How well do first-principles methods describe YbCu2Ge2 (I4/mmm)?

### Resistivity at 300 K
| source | value | notes |
|---|---|---|
| DFT-PBEsol | 9.81 μΩ cm | calculated |
| DFT (r2SCAN) | 9.97 μΩ cm | calculated |
| expt. | 20 μΩ cm | polycrystal, 295 K |

### Band gap
| source | value | notes |
|---|---|---|
| DFT (r2SCAN) | 0.00 eV | calculated |
| expt. | 0 eV | metallic, no gap |